DFT-HSE06 gives Ag2Al2TeSe3 [#5] a computed band-gap energy of 2.17 eV.
DFT-HSE06 gives nickel pyrovanadate (Ni2V2O7) [#14] a computed band-gap energy of 3.72 eV.
DFT-HSE06 predicts that SnP2S6 [#146] has a computed band-gap energy of 2.09 eV. When it is measured, the band gap is 2.3 eV (layered rhombohedral R3, single crystal, UV-Vis-NIR transmission).
HSE06 with spin-orbit coupling predicts that SiAsS [P-1] has a computed band-gap energy of 1.94 eV.
vdW-DF-cx predicts that Ta3Si2 [#127] has a computed band-gap energy of 0.00 eV.
DFT-r2SCAN gives alpha-calcium a computed band-gap energy of 0.00 eV. In the lab, it shows a band gap of 0 eV (a metal, no gap).
DFT-HSE06 predicts that Na8BeAl4Si7O24Cl2 [#81] has a computed band-gap energy of 5.91 eV.
G0W0 with spin-orbit coupling predicts that wurtzite MgTe [P63mc] has a computed band-gap energy of 4.08 eV. When it is measured, the band gap is 3.49 eV (β, wurtzite, direct).
G0W0 with spin-orbit coupling gives Sr2Bi2O5 [#11] a computed band-gap energy of 3.93 eV.
DFT-HSE06 gives rock-salt MgSe [Fm-3m] a computed band-gap energy of 2.65 eV. Experimentally, MgSe (zincblende, F-43m) has a band gap of 4.0 eV.
DFT-HSE06 predicts that K2ThTe3 [C2/m] has a computed band-gap energy of 2.67 eV.
DFT-HSE06 predicts that CuGeON [#26] has a computed band-gap energy of 2.33 eV.
DFT-HSE06 gives NbSiO4 [#141] a computed band-gap energy of 2.27 eV.
DFT-r2SCAN predicts that SrNdInO4 [I4mm] (remark: 4f levels left out) has a computed band-gap energy of 3.45 eV.
HSE06+D3 gives Cu2GaAlTe4 [I-4] a computed band-gap energy of 1.71 eV. Experiment gives Cu2GaAlTe4 (alloy, I-42d) a band gap of 1.45 eV (nanostructure).
DFT-HSE06 gives Sr2W2N5 [Ima2] a computed band-gap energy of 0.00 eV.
DFT-r2SCAN predicts that Cd2PI [#122] has a computed band-gap energy of 1.58 eV.
HSE06+D3 gives PbCu2SiS4 [#154] a computed band-gap energy of 2.30 eV. Experiment gives PbCu2SiS4 (α, trigonal) a band gap of 1.69 eV.
DFT-HSE06 gives δ′-SrSiO3 [P21/c] a computed band-gap energy of 6.51 eV.
DFT-HSE06 gives calcium pyroniobate (Ca2Nb2O7) [#162] a computed band-gap energy of 6.16 eV. In the lab, Ca2Nb2O7 (phase not stated) shows a band gap of 4.3 eV (powder).
G0W0 with spin-orbit coupling gives pyrochlore La2Hf2O7 [Fd-3m] a computed band-gap energy of 6.42 eV. Experimentally, La2Hf2O7 (Fd-3m) has a band gap of 5.6 eV (film, photoconductivity).
r2SCAN+rVV10 gives LaMgGa [P-62m] a computed band-gap energy of 0.00 eV.
DFT-HSE06 gives lead hexaselenohypodiphosphate (Pb2P2Se6) [#14] a computed band-gap energy of 2.32 eV. When it is measured, the band gap is 1.88 eV.
DFT-HSE06 gives KNb3O8 [P21/m] a computed band-gap energy of 4.19 eV. As measured, KNb3O8 (Cmcm) has an optical gap of 3.06 eV (solid-state synthesis, photocatalyst powder).
DFT-HSE06 gives SrTe3O8 [P42/m] a computed band-gap energy of 3.72 eV.
DD-r2SCANH with spin-orbit coupling gives scheelite-type zirconium germanate a computed band-gap energy of 6.64 eV.
DFT-PBEsol gives PtCuGa4 [#123] a computed band-gap energy of 0.00 eV.
DFT-HSE06 predicts that CuCd2GaS4 [#8] has a computed band-gap energy of 1.14 eV.
DFT-HSE06 predicts that Si2BAs [#122] has a computed band-gap energy of 0.63 eV.
DFT-HSE06 predicts that SrCa2WN4 [#61] has a computed band-gap energy of 3.71 eV.
DFT-HSE06 predicts that perovskite calcium stannate has a computed band-gap energy of 4.23 eV. In the lab, CaSnO3 (Pnma) shows a band gap of 4.4 eV (powder, diffuse reflectance).
DFT-HSE06 gives Mg2CdO3 [P-3m1] a computed band-gap energy of 3.65 eV.